First-principles data

When the (11-22) surface plane of trigonal potassium thiotellurite (K₂TeS₃) (space group P-3, trigonal) is calculated with r2SCAN+rVV10, the surface formation energy is 0.32 J m-2.
When orthorhombic calcium titanium tin oxide CaTi₂SnO₆ (space group Pmn2₁, orthorhombic) is calculated with DFT (r2SCAN), the magnetic moment per atom is 0.00 μ_B/atom.
When MgHfO3 (space group R3c) is calculated with PBE0, the magnetic moment per atom is 0.00 μ_B/atom.
We ran r2SCAN+rVV10 on orthorhombic calcium indium chloride Ca₂InCl₅ (space group Cmcm, orthorhombic) and found that its density is 2.71 g/cc, its energy relative to the most stable decomposition products is 33 meV atom⁻¹ and its crystal binding energy relative to isolated atoms is 4.01 eV/atom.
We ran HSEsol on monoclinic HgAu₂SnTe₂Se₂ (space group C2, monoclinic) and found that its theoretical Eg is 0.17 eV.
When rhombohedral Ni-Al compound Ni₃Al₁₃ (space group R3c, rhombohedral) is calculated with r2SCAN, from the Fermi surface, the ⟨ωp⟩ is 3.26 eV.
We ran DFT (r2SCAN) on rhombohedral zinc scandium zirconium nitride ZnSc₃Zr₅N₈ (space group R3m, rhombohedral) (spin polarisation off) and found that its density is 6.25 g/cc, its crystal binding energy relative to isolated atoms is 6.19 eV/atom and its Fermi-level density of states is 0.333 per eV per atom.
We ran r2SCAN+rVV10 on a neutral vacancy on the oxygen sublattice (V_O) in cubic thallium niobium oxide Tl₄Nb₄O₁₃ (space group F-43m, cubic) and found that its change in net spin moment caused by a single vacancy is -3.24 μB.
We ran B3LYP on rhombohedral Zn₈In₇BP₈S₈ (space group R3m, rhombohedral) and found that its magnetic moment per atom is 0.00 μ_B/atom.
When an orthorhombic Nd-Rh-In compound Nd₂Rh₄In₃(101) slab (space group Cmce, orthorhombic) is calculated with DFT (r2SCAN), the surface formation energy is 1.27 J m-2.
We ran DFT (r2SCAN) on orthorhombic Pu-Ru-Sn compound Pu₁₁Ru₄Sn₉ (space group Cmmm, orthorhombic) and found that its E_f is -0.52 eV/atom.
When Cu2ZnSnTe2Se2 (space group C2) is calculated with HSE06+D3, the theoretical Eg^dir is 0.78 eV, the theoretical Eg^SOC is 0.63 eV, the density is 6.06 g/cc and the energy relative to the most stable decomposition products is 23 meV atom⁻¹.
We ran DFT (r2SCAN) on tetragonal cadmium gallium tin nitride CdGa₂SnN₄ (space group I-42m, tetragonal) and found that its volume is 13.3 Å³/atom.
We ran DFT (r2SCAN) on orthorhombic iron cobalt germanide Fe₃Co₃Ge₂ (space group Pmmm, orthorhombic) and found that its G is 96 GPa and its Young's modulus is 248 GPa.
We ran B3LYP on triclinic indium gallium aluminum phosphide InGa₃Al₈P₁₂ (space group P1, triclinic) and found that its volume is 21.5 Å³/atom.
We ran DFT (r2SCAN) on rhombohedral calcium titanium arsenide CaTiAs₂ (space group R-3m, rhombohedral) and found that its volume is 21.2 Å³/atom.
When tetragonal titanium ruthenium vanadium oxide Ti₇RuV₁₆O₃₂ (space group I-42m, tetragonal) is calculated with r2SCAN+U, the E_f is -2.56 eV/atom.
When MoSe2 (3-layer polytype, R3m) is measured, the optical gap is 1.51 eV (nanostructure, 2 layers, photoluminescence). When 3R-molybdenum diselenide (space group R3m, rhombohedral) is calculated with hybrid DFT (HSE06), the theoretical Eg is 1.35 eV.
We ran r2SCAN+rVV10 on monoclinic indium gallium antimonide InGa₂Sb₃ (space group Cc, monoclinic) and found that its volume is 30.4 Å³/atom.
When an interstitial iron atom (Feᵢ) in cubic zinc nitride (Zn₃N₂) (space group Ia-3, cubic) is calculated with DFT (r2SCAN) (remark: may include the filling of a band, with the framework broken), the Fe binding energy (one added atom) is -2.87 eV.
We ran the study of a defect (r2SCAN+rVV10, against HSE06's band edges) on a substitutional strontium impurity at the indium site (Sr_In) in wurtzite indium antimonide and found that its formation energy of the defect with the Fermi level at mid-gap, under growth conditions that favour it is 1.85 eV.
When tetragonal cesium calcium chloride Cs₃Ca₂Cl₇ (space group I4/mmm, tetragonal) is calculated with r2SCAN+rVV10, the volume is 33.1 Å³/atom.
When Laves phase Mg₂Cu₃Si is calculated with DFT (r2SCAN), the G is 73 GPa and the Young's modulus is 180 GPa.
We ran DFT (r2SCAN) on a neutral vacancy on the silver sublattice (V_Ag) in monoclinic Ag₂HgGeSe₂S₂ (space group Pc, monoclinic) and found that its change in net spin moment caused by a single vacancy is 0.00 μB.
When trigonal AlSiSe₃ (space group P-31m, trigonal) is calculated with r2SCAN+rVV10, the compression modulus is 37 GPa.
We ran DFT (r2SCAN) on cubic zirconium niobium carbide ZrNb₃C₄ (space group Pm-3m, cubic) and found that its E_f is -0.72 eV/atom.
We ran r2SCAN+rVV10 on Zn4MnTe4Se (space group I-4) and found that its highest magnetic moment on any atom is 4.34 μB, its saturation magnetisation μ_0M_s is 0.00 T and its energy change from FM to the most stable non-FM ordering is -5 meV per magnetic atom.
When rhombohedral lanthanum iridium iodide La₄Ir₂I (space group R-3m, rhombohedral) is calculated with r2SCAN+rVV10, the sliding barrier ΔE_slide is 6.67 meV Å⁻² and the interlayer slip barrier (harder-to-shear interface if there are two) is 6.67 meV Å⁻².
We ran r2SCAN+rVV10 on monoclinic Li₂TeS₃ (space group P2₁/c, monoclinic) and found that its density is 3.28 g/cc, its energy relative to the most stable decomposition products is -53 meV atom⁻¹ and its crystal binding energy relative to isolated atoms is 3.30 eV/atom.
We ran DFT (r2SCAN) on orthorhombic Mn-Ir compound Mn₃Ir₅ (space group Cmmm, orthorhombic) and found that its density is 16.97 g/cc, its energy relative to the most stable decomposition products is 37 meV atom⁻¹, its crystal binding energy relative to isolated atoms is 5.99 eV/atom and its Fermi-level density of states is 0.77 per eV per atom.
When tetragonal Cd₄Te₂SeS (space group I-42m, tetragonal) is calculated with HSE06+D3, the E_f is -0.57 eV/atom.
When low-temperature tetragonal La₂CoO₄ is calculated with DFT (r2SCAN), the G is 35 GPa and the Young's modulus is 97 GPa.